Calculated properties

Calculations on Ba2Bi2O5 in P2_1/c, No. 14 (P = 1.5 GPa) with HSE06 hybrid DFT yield a calculated smallest direct gap of 2.971 eV.
With r2SCAN meta-GGA, we obtain for anti-CdI2-type CW2 an elastic constant C13 of 260.4 GPa, an elastic constant C33 of 559.9 GPa, an elastic constant C44 of 172.9 GPa, a Poisson's ratio (Hill average) of 0.285, a longitudinal speed of sound in a polycrystal of 5.737 km/s and a transverse speed of sound in a polycrystal of 3.147 km/s. As measured, CW2 (P-31m) has a Poisson's ratio of 0.286 (polycrystal).
Calculations on NbNi in P4/mmm with r2SCAN meta-GGA yield a reflectance at 589 nm of 62.79 %, a refractive index at 589 nm of 2.324, an extinction coefficient at 589 nm of 3.733, a refractive index at 193 nm of 1.033 and an extinction coefficient at 193 nm of 2.658.
With SevenNet-0+D3(BJ) (machine-learned potential), we obtain for PdS6Ti2 in P-1, No. 2 a lowest optical phonon at the zone centre (negative if imaginary) of 68.27 cm⁻¹.
With PET-OMat-S (machine-learned potential), we obtain for V8Zn in I4/mmm an elastic constant C44 of 35.93 GPa, a Poisson's ratio (Hill average) of 0.402, a longitudinal speed of sound in a polycrystal of 5.671 km/s, a transverse speed of sound in a polycrystal of 2.296 km/s and an elastic Debye temperature of 324.2 K.
Calculations on AuGa4Sb in R-3m, No. 166 (constrained to the AuSn4Sb lattice) with optB86b-vdW yield a density of states within about 0.2 eV of the Fermi level of 0.487 states/eV per atom.
Calculations on BeCd4Te5 in I-4 with v2-sregTM yield a hole mass (harmonic mean over directions) of 0.252 m_e.
Calculations on AlIrLu in P-62m, No. 189 ((0001) biaxial strain, ε = -3.6%) with TM yield a density of states within about 0.2 eV of the Fermi level of 0.771 states/eV per atom and a mean in-plane stress, positive in tension of -1.501 GPa.
With r2SCAN meta-GGA, we obtain for Mn2PdTa3 in P4/mmm, No. 123 a density of states within about 0.2 eV of the Fermi level of 0.446 states/eV per atom.
With DD-r²SCANH, we obtain for Cs3NbO4 in Imm2, No. 44 a calculated band gap of 6.47 eV.
With HSE06 hybrid DFT, we obtain for InPu2Rh2 in P4/mbm, No. 127 (+2.4% uniaxial deformation along [100]) a density of states within about 0.2 eV of the Fermi level of 0.446 states/eV per atom, a spin polarisation near the Fermi level of 20.11 % and a largest spin moment on one atom of 4.694 μB.
With HSE06 hybrid DFT, we obtain for Al3Ti4 in P6/mmm, No. 191 (+2% uniaxial deformation along [11-20]) a volume of 16.3 Å³/atom.
With r2SCAN meta-GGA, we obtain for B2GeIr2 in I4/mmm, No. 139 a formation energy of -0.11 eV/atom.
Calculations on Ag3F3O3Se in R3, No. 146 with r2SCAN meta-GGA yield a volume of 14.3 Å³/atom.
With GGA-PBEsol, we obtain for Co2NiPt3 in P3m1, No. 156 a density of states within about 0.2 eV of the Fermi level of 1.145 states/eV per atom, a spin polarisation near the Fermi level of -64.29 %, a largest spin moment on one atom of 1.949 μB and an orbital moment of the most magnetic element of 0.086 μB.
Calculations on Zr4HfMoN6 in C2/m with vdW-DF-C09 (remark: doubtful: it includes the strain energy of another functional's geometry) yield a formation energy of -1.65 eV/atom.
With PET-OMat-S (machine-learned potential), we obtain for C4H14I2CoN2O6 in P2_1/c, No. 14 (remark: without LO-TO splitting) a highest zone-center phonon frequency of 3534 cm-1.
With GGA-PBEsol, we obtain for AlMg2NaS3Se in Cm, No. 8 ((010) biaxial strain, ε = +1%) an energy relative to the unstrained cell of 0.556 meV/atom and a mean in-plane stress, positive in tension of 0.447 GPa.
With r2SCAN meta-GGA, we obtain for Ag3Cu3La2Sr in P-62m, No. 189 (+0.8% uniaxial deformation along [11-20]) a density of states within about 0.2 eV of the Fermi level of 0.623 states/eV per atom, an energy relative to the unstrained cell of 0.208 meV/atom and a uniaxial stress, positive in tension of 0.307 GPa.
With r2SCAN meta-GGA, we obtain for Hf2TiPd2Ni2Sb4 in Pm (at 4 GPa) a longest distance from Sb to its first shell of neighbours of 3.063 Å and a change in volume of -3.143 %.
With rMS-RPBEl, we obtain for Po3Se8W in R-3m, No. 166 (remark: doubtful: it includes the strain energy of another functional's geometry) a formation energy of 0.00 eV/atom.
With HSE06 hybrid DFT, we obtain for Al3GaInSb5 in R3m, No. 160 ((0001) biaxial strain, ε = -3%) a lattice constant a of 4.282 Å, a lattice constant c of 54.89 Å, a density of 4.997 g/cm³, a mean distance to the nearest neighbour of 2.649 Å, a shortest distance from In to its first shell of neighbours of 2.728 Å and a longest distance from In to its first shell of neighbours of 2.810 Å.
With PBEsol+DMFT, we obtain for FeCoAl2 in P4/mmm (P4/mmm order with 67% unlike pairs) a largest lasting moment of a d shell in the paramagnet of 0.460 μB, a largest instantaneous moment of a d shell of 1.661 μB and a mass enhancement of the quasiparticles of 1.565.
With GFN1-xTB (tight binding), we obtain for AlGaP2 in P3m1, No. 156 ((0001) biaxial strain, ε = +2%) an energy relative to the unstrained cell of 8.202 meV/atom and a mean in-plane stress, positive in tension of 2.881 GPa.